Calculated properties

crystal; space group; system; functional; remark; result; observed
orthorhombic Ca4SeTe3; #65; -; DFT-HSE06; -; "theoretical max. energy gap near EF 2.344 eV; theoretical HOMO-LUMO gap 2.344 eV"; -
orthorhombic CdZn4S2Se3; #44; iodine replacing sulfur (I(S)) (next to 4 Zn), substituted fraction x = 1/6; DFT-HSE06; -; "theoretical max. energy gap near EF 2.011 eV; theoretical HOMO-LUMO gap 0.000 eV"; -
KNaTiF6; P312; neutral Xe interstitial, 27-atom cell; HSE03; -; "theoretical max. energy gap near EF 5.438 eV; theoretical HOMO-LUMO gap 5.438 eV"; -
tetragonal Hg2SeTe; #122; -; PBE0; -; "theoretical max. energy gap near EF 0.986 eV; theoretical HOMO-LUMO gap 0.986 eV"; -
monoclinic In4GaPAs4; #8; -; DFT-HSE06; -; "theoretical max. energy gap near EF 0.694 eV; theoretical HOMO-LUMO gap 0.694 eV"; -
monoclinic K3SiTe3; #12; arsenic replacing silicon (As(Si)), substituted fraction x = 1/4; DFT-HSE06; -; "theoretical max. energy gap near EF 1.136 eV; theoretical HOMO-LUMO gap 0.000 eV"; -
rhombohedral InAl3P3Sb; #160; neutral indium vacancy (V(In)), simulation box of 32 atoms; DFT-HSE06; doubtful: the moment doesn't fit the electron count, so bands are partly filled on this k-mesh; "theoretical max. energy gap near EF 0.789 eV; theoretical HOMO-LUMO gap 0.000 eV; net spin magnetization integrated over the cell 2 μB; maximum local spin moment 0.246 μB"; -
GeSb4S7; P-3m1; neutral S vacancy (site 3 of 4), 36-atom cell; r²SCAN50; doubtful; "theoretical max. energy gap near EF 2.211 eV; theoretical HOMO-LUMO gap 2.211 eV"; -
orthorhombic barium magnesium fluoride; #63; gold replacing magnesium (Au(Mg)), substituted fraction x = 1/4; HISS; -; "theoretical max. energy gap near EF 4.367 eV; theoretical HOMO-LUMO gap 4.367 eV; net spin magnetization integrated over the cell 1 μB; maximum local spin moment 0.697 μB"; undoped BaMgF4 (Cmc21): optical gap 9.5 eV (absorption onset from transmission and excitation spectra)
KHS; Cmcm; P substituting for S, 1 in 8; SCAN; -; "theoretical max. energy gap near EF 1.879 eV; theoretical HOMO-LUMO gap 0.842 eV"; -
tetragonal MgHfN2; #141; calcium replacing magnesium (Ca(Mg)), 10% Ca-doped; DFT-HSE06; -; "theoretical max. energy gap near EF 1.710 eV; theoretical HOMO-LUMO gap 1.710 eV"; -
trirutile-type nickel tantalate; -; tin replacing tantalum (Sn(Ta)), substituted fraction x = 1/8; OFR2; -; "theoretical max. energy gap near EF 0.402 eV; theoretical HOMO-LUMO gap 0.019 eV"; -
Na3WO4Cl; P4/nmm; S substituting for O, 1 in 16; CAM-B3LYP; -; "theoretical max. energy gap near EF 7.875 eV; theoretical HOMO-LUMO gap 7.875 eV"; -
monoclinic sodium strontium orthoborate; #14; -; WC; -; "theoretical max. energy gap near EF 3.923 eV; theoretical HOMO-LUMO gap 3.923 eV"; -
trigonal GaBPSb; #156; neutral antisite antimony on the boron sublattice (Sb(B)), simulation box of 36 atoms; DFT-HSE06; -; "theoretical max. energy gap near EF 0.367 eV; theoretical HOMO-LUMO gap 0.142 eV"; -
cubic BeHg3Te4; #215; -; DFT-HSE06; -; "theoretical max. energy gap near EF 0.843 eV; theoretical HOMO-LUMO gap 0.843 eV"; -
CaTi2O4-type magnesium aluminate; -; sulfur replacing oxygen (S(O)) (next to 4 Al), 4.17% S-doped; DD-r²SCANH; -; "theoretical max. energy gap near EF 8.023 eV; theoretical HOMO-LUMO gap 8.023 eV"; -
orthorhombic InGa2AlP4; #25; lead replacing indium (Pb(In)), substituted fraction x = 1/4; DFT-HSE06; -; "theoretical max. energy gap near EF 1.031 eV; theoretical HOMO-LUMO gap 0.000 eV"; -
rhombohedral CuGaSi2O6; #146; neutral antisite gallium on the silicon sublattice (Ga(Si)) (site 2 of 2), simulation box of 40 atoms; DFT-PBEsol; -; "theoretical max. energy gap near EF 0.839 eV; theoretical HOMO-LUMO gap 0.000 eV"; -
monoclinic MgH4O2I2; #12; selenium replacing iodine (Se(I)), substituted fraction x = 1/6; DD-r²SCANH; doubtful; theoretical max. energy gap near EF 3.561 eV; -
SrHOBr; C2/m; -; DFT-HSE06; -; "theoretical max. energy gap near EF 5.685 eV; theoretical HOMO-LUMO gap 5.685 eV"; -
monoclinic MgZnSiO4; #8; gallium replacing silicon (Ga(Si)) (site 1 of 2), substituted fraction x = 1/4; r²SCANh; -; "theoretical max. energy gap near EF 2.033 eV; theoretical HOMO-LUMO gap 1.224 eV; net spin magnetization integrated over the cell 1 μB; maximum local spin moment 0.715 μB"; -
NaLi2AsO4; Pmn21; -; OFR2; -; "theoretical max. energy gap near EF 4.315 eV; theoretical HOMO-LUMO gap 4.315 eV"; -
PtTeCl2; P21/m; O substituting for Cl (1-fold site), 1 in 16; DFT-HSE06; -; "theoretical max. energy gap near EF 1.089 eV; theoretical HOMO-LUMO gap 0.742 eV; net spin magnetization integrated over the cell 1 μB; maximum local spin moment 0.299 μB"; -